Simulation summary

[PET-OMat-S (machine-learned potential)] tetragonal Na2MoOCl5 [I4mm] (remark: without LO-TO splitting): highest zone-center phonon = 883 cm⁻¹
[DFT (r2SCAN)] Ti3ZrBi2P2 [P-6m2], P3m1 order with 23% unlike pairs (remark: doubtful: a label or description may not fit the structure that was computed): density of states within about 0.4 eV of the Fermi level = 0.484 states/eV per atom, energy relative to the P3m1 order with 27% unlike pairs = 1.782 meV/atom
[TASK] monoclinic C6H6S6 [P2_1/c], under 4.5 GPa pressure: electron effective mass = 1.40 electron masses
[CHGNet 0.3.0 (machine-learned potential)] Gadox (Gd2O2S): volume = 17 Å³ per atom; vs experiment: volume 17.15 Å³/atom (293 K, diffraction)
[DD-RSH-CAM] monoclinic C3H5N5 [P2_1/c], under 1 GPa pressure: calculated smallest direct gap = 6.997 eV
[DFT-PBEsol] monoclinic NiSi2P3 [Cm], Imm2 ordering: density of states within about 0.4 eV of the Fermi level = 0.258 states/eV per atom
[DFT (LDA)] orthorhombic intermetallic Ni2Au2Sn3 [Amm2]: density of states within about 0.2 eV of the Fermi level = 0.552 states/eV per atom
[r2SCAN-L] Te [P3121], +2.4% uniaxial strain along [0001]: calculated band gap = 0.3 eV; vs experiment: unstrained Te (P3121): band gap 0.33 eV (0 K, direct)
[DFT (r2SCAN)] Ga4Al2As3Bi3 [P3m1], +1.8% shear strain between [11-20] and [0001]: mean distance to the nearest neighbour = 2.543 Å, shortest distance from Bi to its first shell of neighbours = 2.661 Å, longest distance from Bi to its first shell of neighbours = 2.746 Å
[DFT-PBEsol] chalcostibite CuSbS2, under 1.5 GPa pressure (remark: doubtful: the result may have an error that comes from the set-up or the analysis): electron effective mass = 0.36 electron masses
[GW (G0W0@r2SCAN)] trigonal HfVBr6 (hafnium vanadium bromide) [P-31m], spin-parallel state (remark: doubtful): calculated band gap = 2.0 eV
[RPA@r2SCAN] NbPd2Au [R-3m]: formation energy = -0.2 eV per atom
[evGW@r2SCAN] triclinic Hf2ZrSnS8 (hafnium zirconium tin sulfide) [P1], under 1.5 GPa pressure: calculated band gap = 1.6 eV
[DFT-PBEsol] tetragonal intermetallic MnInAl2 [I4/mmm]: volume = 16 Å³ per atom
[DFT (r2SCAN)] orthorhombic Ir3SiO8 [Immm], fixed Ir3RuO8 cell: calculated band gap = 0.0 eV
[hybrid DFT (HSE06)] hexagonal intermetallic Sc3RhPd2Ga3 [P-62m]: calculated band gap = 0.0 eV